Compound  Space group  Case  Method  Remark  Result  experiment
Ge₂Sn₅C  Pmm2  -  PBEsol  without LO-TO splitting  highest phonon wavenumber at q = 0 (without LO–TO splitting) 525 cm⁻¹  -
digallium tritelluride (Ga₂Te₃)  I4₁md  with the lattice vectors of In₂Te₃  r2SCAN  -  calculated energy band gap 1.2 eV  unstrained Ga2Te3 (sphalerite type, F-43m): band gap 1.1 eV
strontium stannate (SrSnO₃)  Pm-3m  under 10 GPa pressure  HSE06  -  volume per atom 13 Å^3/atom  SrSnO3 (Pnma) at ambient pressure: volume 13.13 Å³/atom (diffraction)
In₃ZrHf₂  Cmmm  -  HSE06  -  formation enthalpy -0.3 eV atom⁻¹  -
In₅Cu₂Sr  C2/m  -  HSE06  -  calculated energy band gap 0.0 eV  -
Ba2ZnWO6  Fm-3m  +2.4% biaxial strain in the (110) plane  HSE06  -  calculated energy band gap 4.5 eV  -
SnCaSSe  Pmm2  -  AM05  doubtful: the gap is so narrow that the bands may be crossed or inverted  calculated minimum direct energy gap 0.166 eV  -
AgSn2Te3  Immm  +2% uniaxial strain along [010]  PET-MAD-S 1.6 (machine-learned potential)  without LO-TO splitting  highest phonon wavenumber at q = 0 (without LO–TO splitting) 113 cm⁻¹  -
Zn₂MgPd₉  P-3m1  -  r2SCAN  -  crystal density 10.45 g cm⁻³; mean nearest-neighbour (NN) spacing 2.722 Å; cell parameter a 5.507 Å; c-axis length 6.731 Å; average distance from Zn to its 12 nearest neighbors 2.746 Å; average distance from Mg to its 12 nearest neighbors 2.764 Å  -
Al₃NiTa₂  R-3m  -  r2SCAN  -  volume per atom 15 Å^3/atom  -
Hf₂MgC  R3m  -  PBEsol  -  bare c-axis plasma frequency ωp,c 2.505 eV; ⟨ρλ⟩ (orientational average) 15.38 10⁻¹⁶ Ω m²; ρλ figure of merit for basal-plane transport 12.95 10⁻¹⁶ Ω m²; (ρλ)_c 24.57 10⁻¹⁶ Ω m²; ΔE relative to P63/mmc 4.42 meV/atom; Voigt-Reuss-Hill Poisson ratio ν_VRH 0.355  -
TaTiSi4  F222  -  HSE06  -  density of electronic states g(E) within roughly 0.4 eV on either side of the Fermi level 0.217 states/eV per atom; largest normal-mode wavenumber at the simulation cell's Brillouin-zone center 428.7 cm⁻¹; mixing energy relative to TiSi₂ and TaSi₂ in the Fddd structure -18.73 meV/atom  -
BiSnHf₂Sb₂  Cm  -  r2SCAN  -  formation enthalpy -0.3 eV atom⁻¹  -
Ta3N5  Cmcm  +2.25% biaxial strain in the (010) plane, other dimensions held  HSE06  -  calculated energy band gap 2.1 eV  -
VPbO2  R-3m  +2% uniaxial strain along [11-20]  r2SCAN  -  net magnetic moment μ 0.5 Bohr magnetons per atom  -
Al₃FeMn₂  P4/mmm  shear strain of +6.75% between the [001] and [110] directions  PBEsol  -  net magnetic moment μ 0.7 Bohr magnetons per atom  -
silver aluminium selenide (AgAlSe₂)  P4₂/m  -  HSE06  doubtful: it includes the strain energy of another functional's geometry  ΔE relative to P-4m2 8.13 meV/atom  -
Ca₄PBiBrCl  P2/m  -  DSH  -  calculated energy band gap 1.7 eV  -
HgTa₃  Pm-3n  -  HSE06  -  density of electronic states g(E) within roughly 0.2 eV on either side of the Fermi level 1.351 states/eV per atom  -
SnNi₈Y₂Ge  Immm  -  HSEsol  -  density of electronic states g(E) within roughly 0.4 eV on either side of the Fermi level 0.456 states/eV per atom; mixing energy relative to YNi₄Sn and YNi₄Ge in the Cmmm structure 5.175 meV/atom  -
cesium azide (CsN₃)  R-3m  -  PET-MAD-S 1.6 (machine-learned potential)  -  volume per atom 28 Å^3/atom  -
PbCdSSe  P63mc  at 1 GPa  LDA  -  lowest zone-centre optic mode frequency (negative when imaginary) 16.19 cm⁻¹  -
LaAlCO  P63mc  -  LDA  -  calculated energy band gap 1.2 eV  -
ordered Mg₀.₇₅Zn₀.₂₅O  Pm-3m  -  PBEsol  -  formation enthalpy -2.5 eV atom⁻¹  -